First-principles data

Within SCAN+rVV10, zinc-blende aluminum arsenide is found to have a calculated VBM–CBM gap of 1.71 eV. In experiments on it, the band gap is 2.16 eV (298 K). Within HISS, Au2GeSe3 [Cc] is found to have a calculated VBM–CBM gap of 1.84 eV. LaNi3Ag2 [Cmmm] was studied in PBEsol, where its calculated VBM–CBM gap equals 0.00 eV. LuMgNO [P4/mmm] (+3% biaxial strain in the (110) plane, other dimensions held) was studied in TASK, where its calculated VBM–CBM gap equals 1.97 eV. Within DD-r²SCANH, GaAlB2P4 [Pm] is found to have a calculated VBM–CBM gap of 1.26 eV. chromium diselenide (CrSe2) [Pa-3] (on the lattice of CrS2) was studied in HSE06, where its calculated VBM–CBM gap equals 0.00 eV. In experiments on CrSe2 (1H (trigonal prismatic) monolayer, P63/mmc), the band gap is 0.75 eV (monolayer, film, nanostructure, scanning tunneling spectroscopy). AgAl [Amm2] was studied in r2SCAN, where its calculated VBM–CBM gap equals 0.00 eV. Within PBEsol, ordered Ga0.8Al0.2P0.2Sb0.8 [R3m] is found to have a calculated VBM–CBM gap of 0.00 eV. BaF6W [P312] was studied in SCAN+rVV10, where its calculated VBM–CBM gap equals 0.00 eV. Within M06-SX, BaSi2 [P6/mmm] is found to have a calculated VBM–CBM gap of 0.00 eV. When BaSi2 (Pnma) is measured, the band gap is 1.24 eV (diffuse reflectance). Within LAK, RbCdClBr2 [P21/m] (+1.5% biaxial strain in the (001) plane) is found to have a calculated VBM–CBM gap of 3.82 eV. Within TPSS, ordered Cd0.75Zn0.25S0.75Te0.25 [P3m1] is found to have a calculated VBM–CBM gap of 0.00 eV. BaLiP [P-6m2] was studied in AM05, where its calculated VBM–CBM gap equals 0.66 eV. Within r²SCAN+SOC, Ag3AuLa2Si4 [C222] (at 1.5 GPa) is found to have a calculated VBM–CBM gap of 0.00 eV. Within HSE06, NiTi2 [I4/mmm] (on the lattice of Ti2Pd) is found to have a calculated VBM–CBM gap of 0.00 eV. RuTi [R-3m] was studied in AM05, where its calculated VBM–CBM gap equals 0.00 eV. Measurements on RuTi (B2, Pm-3m) find a band gap of 0 eV (a metal, no gap). Ba2CoGa [R3m] (-0.5% uniaxial strain along [11-20]) was studied in r²SCAN+rVV10, where its calculated VBM–CBM gap equals 0.00 eV. Ru2Y2Zn [Immm] (+2.4% shear strain between [010] and [100]) was studied in HSE06, where its calculated VBM–CBM gap equals 0.00 eV. ordered Mg0.5Cd0.5Se0.5S0.5 [Pmm2] (-2.25% biaxial strain in the (001) plane) was studied in r²SCAN+D4, where its calculated VBM–CBM gap equals 1.14 eV. Sr3PbTe4 [P4/mmm] was studied in TM, where its calculated VBM–CBM gap equals 1.50 eV. MgGa2S2Te2 [C2] was studied in HSE06, where its calculated VBM–CBM gap equals 2.41 eV. Within HSE06+D3(BJ), Hf2S3Se3Ti [P1] (at 3 GPa) is found to have a calculated VBM–CBM gap of 0.36 eV. Within PBEsol, AgCuHgGeSe4 [I-4] (+1% biaxial strain in the (100) plane, other dimensions held) is found to have a calculated VBM–CBM gap of 0.00 eV. Within PBEsol, MnRu2Sc2Sn [C2/m] is found to have a calculated VBM–CBM gap of 0.00 eV.